Crystal  Space group  Case  Theory  Result  lab value
hexagonal TaPbSe2 (tantalum lead selenide)  P-6m2, #187  -  GGA-PBEsol  basal-plane resistivity scaling figure of merit (ρ0λ) 13.84 10⁻¹⁶ Ω m²; out-of-plane (c-axis) ρλ product 54.20 10⁻¹⁶ Ω m²  -
monoclinic Mg4CdZnO6 (magnesium cadmium zinc oxide)  P2/m, #10  -  GGA-PBEsol  static k value 16.5  -
cubic strontium fluoride  Fm-3m, #225  +1% equibiaxial strain in (110), other strain components zero  r²SCAN  static k value 7.0  SrF2 (Fm-3m): static permittivity = 6.46 (at 300 K, by the method of substitution, on single crystals)
SrCa2F6  I4/mmm  +2% biaxial strain in the (001) plane  r2SCAN+D3(BJ)  static k value 7.7  -
tetragonal intermetallic MoFeCuIn  P4mm, #99  -  GGA-PBE  DOS within ~0.2 eV of EF 0.779 states/eV per atom; Fermi-surface average of vF 3.000 10⁵ m/s; degree of spin polarisation around EF -9.44 %; largest atomic spin magnetic moment 2.211 μB  -
trigonal ordered In0.5Al0.5P0.5Sb0.5  P3m1, #156  (11-20)-plane biaxial strain: +2.25%  GGA-PBEsol  V/N 28.0 Å^3/atom  -
wurtzite GaP  P63mc  +2.4% shear strain between [11-20] and [0001]  GFN1-xTB (tight binding)  E_strain 1.283 meV/atom; τ_shear 0.767 GPa  -
rhombohedral ScInBi2O6 (scandium indium bismuth oxide)  R3, #146  [0001]–[11-20] shear strain: +4.5%  r²SCAN  E_strain 3.387 meV/atom; τ_shear 1.732 GPa  -
rhombohedral ordered In0.5Ga0.5P0.5As0.5  R3m, #160  (0001)-plane biaxial strain: -0.5%  GFN1-xTB (tight binding)  E_strain 0.447 meV/atom; average in-plane stress (σxx + σyy)/2 (tensile > 0) -0.578 GPa  -
1T-platinum diselenide  P-3m1, #164  (0001)-plane biaxial strain: +0.5%  rev-vdW-DF2  DOS within ~0.2 eV of EF 0.248 states/eV per atom; Fermi-surface average of vF 4.443 10⁵ m/s; E_strain 0.561 meV/atom; average in-plane stress (σxx + σyy)/2 (tensile > 0) 0.872 GPa  -
rhombohedral Hf3V2N5 (hafnium vanadium nitride)  R-3m, #166  -  MACE-MPA-0 (machine-learned potential)  frequency of the lowest Γ-point optical mode (negative values denote imaginary frequencies) 66.14 cm^-1  -
ordered Zr0.5Ti0.5Se2  -  2D slab, biaxial strain ε∥ = -1%  GGA-PBEsol  vacuum work function 5.36 eV  -
Eu3Ni2Si  Fd-3m  -  PBE+U  net magnetization 3.69 Bohr magnetons per atom  -
spinel Lu2CdSe4  -  (110)-plane biaxial strain: +0.5%  GGA-PBEsol  ρ 6.854 g/cm^3; average nearest-neighbor distance 2.679 Å; shortest bond length from Lu to its first coordination sphere 2.778 Å; distance from Lu to its farthest first-shell neighbor 2.782 Å; ε⊥ (normal to the (110) plane) -0.495 %  unstrained Lu2CdSe4 (spinel, Fd-3m): density = 6.76 g/cm³ (X-ray density)
monoclinic ScInSi2O7  C2, #5  -  MACE-MPA-0 (machine-learned potential)  frequency of the lowest Γ-point optical mode (negative values denote imaginary frequencies) 124.2 cm^-1  -
BaSrMg4Bi4  P-3m1  -  MACE-MPA-0+D3(BJ) (machine-learned potential)  V/N 32.1 Å^3/atom  -
Ta2Nb3C5  C2/m  -  r²SCAN  mean bond length between the C site and its 6 nearest neighbours 2.237 Å  -
rocksalt thulium nitride  -  [001]–[110] shear strain: +1.2%  MACE-MPA-0 (machine-learned potential)  E_strain 0.825 meV/atom; τ_shear 1.603 GPa  -
TaTiS4 (tantalum titanium sulfide)  -  2D slab  GGA-PBEsol  average nearest-neighbor distance 2.438 Å; thickness t measured between outermost atomic centres 3.072 Å; cell parameter a 3.290 Å; unit-cell edge length b 5.709 Å; mean bond length between the Ti site and its 6 nearest neighbours 2.437 Å  -
orthorhombic ordered Sn0.25Si0.75O2  Pmm2, #25  uniaxial strain ε = -1% along [001]  GGA-PBE  V/N 9.1 Å^3/atom  -
rhombohedral V2Mo2O11 (vanadium molybdenum oxide)  R-3m, #166  uniaxial strain ε = -1.5% along [0001]  PBE+D3(BJ)  electron band mass 0.65 mₑ  -
tetragonal ordered Ga0.5In0.5BAs2  P4/mmm, #123  -  PET-OMAD-S (machine-learned potential)  frequency of the lowest Γ-point optical mode (negative values denote imaginary frequencies) -245.4 cm^-1  -
cubic ordered Rb0.5Li0.5TaO3  Fm-3m, #225  at p = 7.5 GPa  TASK  calculated smallest valence-to-conduction band gap at the same k-point 3.299 eV  -
monoclinic ordered MgGe0.5Si0.5N2  Pc, #7  -  HSE06@PBE  calculated energy gap 4.85 eV  -